| Formula | Space group | Method | Remark | Result | experiment |
|---|---|---|---|---|---|
| HfSn2S2Se4 | P3m1 | PET-OMAD-S+D3(BJ) (machine-learned potential) | - | arithmetic mean of the Voigt and Reuss shear moduli 24.75 GPa; Hill Young's modulus EH 62.37 GPa; C11 117.2 GPa; C12 32.49 GPa; C13 22.04 GPa; C33 45.95 GPa | - |
| Li2CsTeCl | I4mm | PET-OMAD-S (machine-learned potential) | - | arithmetic mean of the Voigt and Reuss shear moduli 4.79 GPa; Hill Young's modulus EH 12.82 GPa; C11 36.20 GPa; C12 4.07 GPa; C13 5.64 GPa; C33 19.63 GPa | - |
| BiZnSrNa | F-43m | vdW-DF2 | - | arithmetic mean of the Voigt and Reuss shear moduli 12.17 GPa; Hill Young's modulus EH 30.94 GPa; C11 45.19 GPa; C12 11.24 GPa; C44 9.71 GPa | - |
| VSb4 | C2/c | PET-OMat-S (machine-learned potential) | - | arithmetic mean of the Voigt and Reuss shear moduli 19.11 GPa; Hill Young's modulus EH 48.89 GPa; Voigt-Reuss-Hill Poisson ratio ν_VRH 0.279; longitudinal wave velocity of the polycrystalline aggregate 3.088 km/s; polycrystalline transverse sound velocity 1.710 km/s; Debye temperature from elastic constants 188.3 K | - |
| VTiC | P4/nmm | MACE-MPA-0 (machine-learned potential) | - | arithmetic mean of the Voigt and Reuss shear moduli 139.8 GPa; Hill Young's modulus EH 350.8 GPa; C11 438.9 GPa; C12 184.8 GPa; C13 130.5 GPa; C33 386.5 GPa | - |
| PbGe8C | R3m | PET-OMAD-S (machine-learned potential) | - | arithmetic mean of the Voigt and Reuss shear moduli 17.24 GPa; Hill Young's modulus EH 47.39 GPa; C11 86.63 GPa; C12 39.31 GPa; C13 58.50 GPa; C33 85.17 GPa | - |
| arsenic sulfoiodide (AsSI) | P2_1/m | PBEsol+D3(BJ) | doubtful: the cell is unstable against strain in DFT | arithmetic mean of the Voigt and Reuss shear moduli 10.25 GPa; Hill Young's modulus EH 27.33 GPa; Voigt-Reuss-Hill Poisson ratio ν_VRH 0.333 | - |
| Li3TaTe4 | P-43m | PET-OMat-S (machine-learned potential) | - | arithmetic mean of the Voigt and Reuss shear moduli 2.59 GPa; Hill Young's modulus EH 6.97 GPa; C11 19.42 GPa; C12 1.58 GPa; C44 0.74 GPa; Voigt-Reuss-Hill Poisson ratio ν_VRH 0.346 | - |
| AlAgMg2S4 | I-42m | r²SCAN | - | arithmetic mean of the Voigt and Reuss shear moduli 21.44 GPa; Hill Young's modulus EH 57.93 GPa; C11 84.12 GPa; C12 56.68 GPa; C13 56.64 GPa | - |
| WC-type molybdenum mononitride | - | PET-OMAD-S (machine-learned potential) | - | arithmetic mean of the Voigt and Reuss shear moduli 120.4 GPa; Hill Young's modulus EH 321.6 GPa; C11 484.7 GPa; C12 195.0 GPa; C13 259.9 GPa; C33 565.7 GPa | MoN (P63mc): shear modulus = 190 GPa (ultrasonic sound velocities) |
| MgCdTe2 | I-42d | PBEsol | - | arithmetic mean of the Voigt and Reuss shear moduli 12.63 GPa; Hill Young's modulus EH 34.16 GPa; C11 48.55 GPa; C12 33.35 GPa; C13 33.49 GPa | - |
| Sc2Ca2O5 | C2/m | rigid-ion Morse (force field) | - | arithmetic mean of the Voigt and Reuss shear moduli 75.04 GPa; Hill Young's modulus EH 193.5 GPa; Voigt-Reuss-Hill Poisson ratio ν_VRH 0.289; longitudinal wave velocity of the polycrystalline aggregate 8.421 km/s; polycrystalline transverse sound velocity 4.587 km/s; Debye temperature from elastic constants 648.9 K | - |
| CdNaCsS2 | I-4m2 | PET-OMat-S (machine-learned potential) | - | arithmetic mean of the Voigt and Reuss shear moduli 9.65 GPa; Hill Young's modulus EH 24.89 GPa; C11 49.81 GPa; C12 9.10 GPa; C13 8.30 GPa; C33 30.89 GPa | - |
| silicon diselenide (SiSe2) | Cc | PBEsol | - | arithmetic mean of the Voigt and Reuss shear moduli 13.90 GPa; Hill Young's modulus EH 33.79 GPa; Voigt-Reuss-Hill Poisson ratio ν_VRH 0.216; longitudinal wave velocity of the polycrystalline aggregate 3.164 km/s; polycrystalline transverse sound velocity 1.905 km/s | - |
| TaTiZn | P4/nmm | MACE-MPA-0 (machine-learned potential) | - | arithmetic mean of the Voigt and Reuss shear moduli 34.84 GPa; Hill Young's modulus EH 94.36 GPa; C11 135.4 GPa; C12 112.5 GPa; C13 77.46 GPa; C33 166.1 GPa | - |
| Sc3C | P6_3/mcm | SevenNet-0 (machine-learned potential) | - | arithmetic mean of the Voigt and Reuss shear moduli 25.47 GPa; Hill Young's modulus EH 69.10 GPa; C11 123.2 GPa; C12 66.37 GPa; C13 52.41 GPa; C33 134.6 GPa | - |
| Li2BaTiO4 | I-42m | rigid-ion Morse (force field) | - | arithmetic mean of the Voigt and Reuss shear moduli 29.52 GPa; Hill Young's modulus EH 78.01 GPa; C11 125.9 GPa; C12 71.52 GPa; C13 40.66 GPa; C33 106.9 GPa | - |
| WTi5C3 | P3m1 | MACE-MPA-0 (machine-learned potential) | - | arithmetic mean of the Voigt and Reuss shear moduli 47.33 GPa; Hill Young's modulus EH 130.0 GPa; C11 355.1 GPa; C12 106.8 GPa; C13 77.45 GPa; C33 307.2 GPa | - |
| Rh2Pd | Immm | MACE-MPA-0 (machine-learned potential) | - | arithmetic mean of the Voigt and Reuss shear moduli 97.76 GPa; Hill Young's modulus EH 254.9 GPa; Voigt-Reuss-Hill Poisson ratio ν_VRH 0.304; longitudinal wave velocity of the polycrystalline aggregate 5.397 km/s; polycrystalline transverse sound velocity 2.866 km/s; Debye temperature from elastic constants 390.8 K | - |
| Al3CuAg | I4mm | MACE-MPA-0 (machine-learned potential) | - | arithmetic mean of the Voigt and Reuss shear moduli 16.51 GPa; Hill Young's modulus EH 46.73 GPa; C11 132.6 GPa; C12 77.65 GPa; C13 70.64 GPa; C33 127.5 GPa | - |
| magnesium metaborate (MgB2O4) | C2/c | PBEsol | - | arithmetic mean of the Voigt and Reuss shear moduli 91.79 GPa; Hill Young's modulus EH 230.1 GPa; Voigt-Reuss-Hill Poisson ratio ν_VRH 0.253; longitudinal wave velocity of the polycrystalline aggregate 9.154 km/s; polycrystalline transverse sound velocity 5.262 km/s | - |
| MnIrV | P6_3/mmc | SevenNet-0 (machine-learned potential) | - | arithmetic mean of the Voigt and Reuss shear moduli 54.34 GPa; Hill Young's modulus EH 149.7 GPa; C11 347.3 GPa; C12 206.9 GPa; C13 102.9 GPa; C33 327.4 GPa | - |
| HfZr3CN3 | I4mm | MACE-MPA-0 (machine-learned potential) | - | arithmetic mean of the Voigt and Reuss shear moduli 157.0 GPa; Hill Young's modulus EH 390.5 GPa; C11 512.9 GPa; C12 129.4 GPa; C13 127.0 GPa; C33 494.1 GPa | - |
| B2ClBr5 | Pm | PET-MAD-S 1.6+D3(BJ) (machine-learned potential) | - | arithmetic mean of the Voigt and Reuss shear moduli 4.23 GPa; Hill Young's modulus EH 10.80 GPa; Voigt-Reuss-Hill Poisson ratio ν_VRH 0.277 | - |
| Ni2MgCa2 | Immm | PET-OMat-S (machine-learned potential) | - | arithmetic mean of the Voigt and Reuss shear moduli 25.05 GPa; Hill Young's modulus EH 64.37 GPa; Voigt-Reuss-Hill Poisson ratio ν_VRH 0.285; longitudinal wave velocity of the polycrystalline aggregate 4.860 km/s; polycrystalline transverse sound velocity 2.665 km/s; Debye temperature from elastic constants 321.2 K | - |
| Zn3BeSeTe2S | Pmm2 | PET-MAD-S 1.6+D3(BJ) (machine-learned potential) | - | arithmetic mean of the Voigt and Reuss shear moduli 32.15 GPa; Hill Young's modulus EH 82.09 GPa; maximum phonon frequency at Γ (simulation cell) 479.2 cm^-1; ΔE_mix vs. Pmm2 BeZn3SeTe3 and Pmm2 BeZn3SeS3 35.61 meV per atom; Voigt-Reuss-Hill Poisson ratio ν_VRH 0.277; longitudinal wave velocity of the polycrystalline aggregate 4.475 km/s | - |
| VLuBa2O6 | Fm-3m | PBEsol | - | arithmetic mean of the Voigt and Reuss shear moduli 89.46 GPa; Hill Young's modulus EH 225.4 GPa; C11 294.7 GPa; C12 87.40 GPa; C44 81.08 GPa | - |
| RhMo3Ti4 | Pmmm | MACE-MPA-0 (machine-learned potential) | - | arithmetic mean of the Voigt and Reuss shear moduli 40.10 GPa; Hill Young's modulus EH 110.7 GPa; Voigt-Reuss-Hill Poisson ratio ν_VRH 0.380; longitudinal wave velocity of the polycrystalline aggregate 5.164 km/s; polycrystalline transverse sound velocity 2.273 km/s; Debye temperature from elastic constants 305.9 K | - |
| HfMgNa2Te4 | P2/m | PET-OMAD-S (machine-learned potential) | - | arithmetic mean of the Voigt and Reuss shear moduli 17.76 GPa; Hill Young's modulus EH 44.77 GPa; Voigt-Reuss-Hill Poisson ratio ν_VRH 0.260; longitudinal wave velocity of the polycrystalline aggregate 3.126 km/s; polycrystalline transverse sound velocity 1.779 km/s; Debye temperature from elastic constants 193.7 K | - |
| Pd2V2Hf | Cmcm | MACE-MPA-0 (machine-learned potential) | - | arithmetic mean of the Voigt and Reuss shear moduli 38.44 GPa; Hill Young's modulus EH 105.3 GPa; maximum phonon frequency at Γ (simulation cell) 188.0 cm^-1; ΔE_mix vs. I4/mmm V3Pd2 and I4/mmm Hf3Pd2 17.59 meV per atom; Voigt-Reuss-Hill Poisson ratio ν_VRH 0.370; longitudinal wave velocity of the polycrystalline aggregate 4.225 km/s | - |
| Zn2Li2Na2SeS3 | Cm | r²SCAN | - | arithmetic mean of the Voigt and Reuss shear moduli 25.60 GPa; Hill Young's modulus EH 63.92 GPa; maximum phonon frequency at Γ (simulation cell) 462.9 cm^-1; ΔE_mix vs. P3m1 NaLiZnSe2 and P3m1 NaLiZnS2 16.61 meV per atom; Voigt-Reuss-Hill Poisson ratio ν_VRH 0.249; longitudinal wave velocity of the polycrystalline aggregate 4.869 km/s | - |
| Ni2PtRu3 | P3m1 | PET-OMat-S (machine-learned potential) | - | arithmetic mean of the Voigt and Reuss shear moduli 106.4 GPa; Hill Young's modulus EH 278.9 GPa; C11 424.7 GPa; C12 175.5 GPa; C13 148.0 GPa; C33 417.9 GPa | - |